Simulation summary

ordered Hf0.5Zr0.5S2 (No. 12), ultrathin sheet, thickness of 2 layers / PBE0@PBE / calculated band-gap energy: 2.6 eV
trilithium arsenide(111) surface (No. 221), film thickness 9.1 Å / DFT (LDA) / calculated band-gap energy: 0.0 eV
ordered Sc0.25In0.25Al0.5N(11-20) surface (No. 156), film thickness 6.6 Å / DFT-HSE06 / calculated band-gap energy: 2.6 eV
ordered W0.5Mo0.5SSe (No. 8), ultrathin sheet, 1-layer slab / GLLB-SC / calculated band-gap energy: 2.3 eV; vs measured: W0.5Mo0.5SSe (alloy, P63/mmc): optical gap 1.74 eV (nanostructure, UV-Vis absorbance)
3R-tungsten(IV) sulfide / PBE+rVV10L / calculated band-gap energy: 1.0 eV; vs measured: optical gap 2.07 eV (3R)
Ta2N (P-3m1), (10-10) surface, 10.8 Å film / DFT (LDA) / calculated band-gap energy: 0.0 eV; vs measured: bulk Ta2N (hexagonal, P63/mmc): band gap 0 eV (metallic, no gap)
ordered Mg0.75Zn0.25S(11-20) surface (No. 166), film thickness 3.6 Å / PBEsol+D3 / calculated band-gap energy: 3.4 eV
Bi2InSbTe6 (No. 6), ultrathin sheet, thickness of 2 layers / PBE+D3(BJ) / calculated band-gap energy: 0.2 eV
InAl2Sb3 (Imm2), (010) surface, 13.5 Å film / PBE+D3(BJ) / calculated band-gap energy: 0.7 eV
cubic CsO4Cl(001) surface, film thickness 16.2 Å / PBE0@PBE / calculated band-gap energy: 8.1 eV
ordered CdSe0.5Te0.5(11-20) surface (No. 156), film thickness 8.9 Å / DFT-PBEsol / calculated band-gap energy: 1.5 eV
cobalt metal, (0001) surface slab, thickness ≈ 14 Å, Ag substituted for the outermost Co / DFT-PBEsol / calculated band-gap energy: 0.0 eV